With MACE-MPA-0 (machine-learned potential), we obtain for SiGe in P63/mmc an average volume per atom of 18 Å³ per atom.
Calculations on SrAl2HfO6 in No. 121 with SevenNet-0 (machine-learned potential) yield an average volume per atom of 10 Å³ per atom.
As measured, Na3P (P63/mmc) has a volume of 23.32 Å³/atom (165 K, diffraction). Calculations on hexagonal Na3P in No. 194 with LDA yield an average volume per atom of 22 Å³ per atom.
Calculations on CrNb3N4 in No. 166 with PBE yield an average volume per atom of 10 Å³ per atom.
Calculations on InH2F in No. 123 with r²SCAN yield an average volume per atom of 15 Å³ per atom.
With LDA, we obtain for BaPd2CSe in No. 99 (+2% biaxial strain in the (100) plane) an average volume per atom of 19 Å³ per atom.
With PBEsol, we obtain for Zn2SbI in No. 187 (at 0.5 GPa) an average volume per atom of 24 Å³ per atom.
With PBE+D3(BJ), we obtain for BAlPBi in No. 160 (at 4 GPa) an average volume per atom of 18 Å³ per atom.
With rev-vdW-DF2, we obtain for 2H-WTe2 in P63/mmc an average volume per atom of 27 Å³ per atom.
Calculations on InGaPSb in No. 25 with PBEsol yield an average volume per atom of 27 Å³ per atom.
Experiment gives unstrained Sr4Bi3 (I-43d) a volume of 36.81 Å³/atom (diffraction). Calculations on Sr4Bi3 in No. 220 (-1.2% uniaxial strain along [111]) with PBEsol yield an average volume per atom of 36 Å³ per atom.
Calculations on NaYF4 in No. 166 (+1% uniaxial strain along [0001]) with rVV10 yield an average volume per atom of 14 Å³ per atom.
Calculations on inverse Heusler Ti2CoSi (-2% biaxial strain in the (001) plane) with PBE yield an average volume per atom of 13 Å³ per atom.
With PBEsol, we obtain for Mo7RuN8 in No. 164 (-0.5% biaxial strain in the (0001) plane) an average volume per atom of 10 Å³ per atom.
With r²SCAN, we obtain for TiWGe in P-62m (+0.5% biaxial strain in the (11-20) plane) an average volume per atom of 16 Å³ per atom.
Calculations on Ni8GeSi7 in Cm with MACE-MPA-0 (machine-learned potential) yield an average volume per atom of 12 Å³ per atom.